DFT results

At the DFT-HSE06 level, KNa2BiBr6 (R3) (under biaxial strain of +1.6% in the (0001) plane) shows a lattice parameter a of 7.748 Å, a unit cell dimension c of 20.34 Å, a crystallographic density Dx of 3.643 g/cm3, an average nearest-neighbor distance ⟨dNN⟩ of 2.940 Å, a distance from bismuth to the closest atom in its first coordination shell of 2.844 Å and a maximum distance from Bi to its first-shell neighbors of 2.926 Å.

At the WC level, TaMoC2 (P-6) shows an enthalpy of formation of -0.01 eV atom⁻¹.

At the AM05 level, MgZnSi (F-43m) shows a mean atomic volume of 17.5 Å³ per atom.

At the HSE06+D3(BJ) level, ZrPtS4 (Cm) shows a K0 of 51 GPa.

According to DFT-PBEsol, ordered Sr0.75Ca0.25Se2 (P2) (+1.6% uniaxial deformation along [001]) has a mean atomic volume of 27.2 Å³ per atom.

At the r²SCAN+D3(BJ) level, BaMgCu2 (R3m) shows a density of electronic states g(E) within roughly 0.2 eV on either side of the Fermi level of 0.544 states/eV per atom and a mean magnitude of the group velocity on the Fermi surface of 4.861 10⁵ m/s.

According to DFT-HSE06, AlGa2PAs2 (I-4m2) (remark: doubtful: it includes the strain energy of another functional's geometry) has an enthalpy of formation of -0.53 eV atom⁻¹.

According to DFT-r2SCAN, wurtzite InN (P6_3mc) (applied [1-100]–[0001] shear of +1.5%) has an E(ε) − E(0) of 0.551 meV/atom and a σ_shear of 0.760 GPa.

At the DFT-HSE06 level, RhCdAuZn3 (I4/mmm) shows a mean atomic volume of 15.7 Å³ per atom.

At the DFT-HSE06 level, ZrNb2Mo (P4/mmm) shows a computed band-gap energy of 0.00 eV.

At the DFT-PBEsol level, NbP2 (C2/m) (remark: without LO-TO splitting) shows a highest-frequency Γ mode without LO–TO splitting of 436 1/cm.

At the SevenNet-0 (machine-learned potential) level, Ba2O5I (C2) shows a mean atomic volume of 21.7 Å³ per atom.

Experimentally, NbN (hexagonal epsilon, P63/mmc) at ambient pressure has a bulk modulus of 373 GPa (ceramic, 300 K, ultrasonic measurements). At the DFT-r2SCAN level, WC-type NbN (P-6m2) (at 7.5 GPa) shows a K0 of 364 GPa.

At the DFT-HSE06 level, Cd3Zn2Se2Te3 (R3m) (under biaxial strain of -0.75% in the (0001) plane) (remark: without LO-TO splitting) shows a highest-frequency Γ mode without LO–TO splitting of 218 1/cm.

According to MS0, In3P2As (Imm2) has a mean atomic volume of 26.8 Å³ per atom.

At the DFT-PBEsol level, ordered EuSe0.5Te0.5 (Pmmn) shows a crystallographic density Dx of 7.166 g/cm3, an average nearest-neighbor distance ⟨dNN⟩ of 3.025 Å, a lattice parameter a of 4.351 Å, a cell parameter along the b axis of 6.203 Å, a unit cell dimension c of 8.766 Å and a Eu-site bond length averaged over the 6 nearest neighbours of 3.094 Å.

At the PET-OMat-S (machine-learned potential) level, Pd2AgCu3 (P4/mmm) shows a mean atomic volume of 14.0 Å³ per atom.

According to DFT-PBEsol, Ba2SrLa3N3O3 (Cm) (remark: doubtful: it relaxed to a cell whose proportions differ from the given one's by over 8%) has a conduction-band effective mass of 0.87 m₀.

In experiments on PtS (tetragonal, B17, P42/mmc), the band gap is 0.64 eV (polycrystal, thermal gap, p-type). At the DFT-HSE06 level, PtS (P4_2/m) (under biaxial strain of -1.5% in the (001) plane) shows a computed minimum direct energy gap of 1.326 eV, an E(ε) − E(0) of 6.576 meV/atom and a mean biaxial stress (tension positive) of -4.178 GPa.

At the DFT-PBEsol level, Ca4Co4BCSi2 (C2/m) shows a density of electronic states g(E) within roughly 0.4 eV on either side of the Fermi level of 0.483 states/eV per atom, a G_VRH of 37.47 GPa, a polycrystalline Young's modulus (Hill) of 99.25 GPa, a highest zone-center phonon frequency of the computed cell of 945.7 1/cm, an alloy formation enthalpy from the Immm parent compounds Ca2Co2CSi and Ca2Co2BSi of 0.956 meV/atom and a Poisson's ratio (Voigt–Reuss–Hill average) of 0.324.

At the PET-OMat-S+D3(BJ) (machine-learned potential) level, In2Sb2S3Se3 (R3m) (under biaxial strain of -2% in the (0001) plane) shows an E(ε) − E(0) of 6.741 meV/atom and a mean biaxial stress (tension positive) of -2.186 GPa.

According to HSE06+BSE, LuOI (P4/nmm) (cell parameters taken from LaOI) has a BSE refractive index at 589 nm of 2.363.

At the DFT-PBEsol level, Li7P (Fm-3m) shows a K0 of 22 GPa.

According to DFT (LDA), Rb3AuI4 (Cmmm) has a computed minimum direct energy gap of 2.402 eV.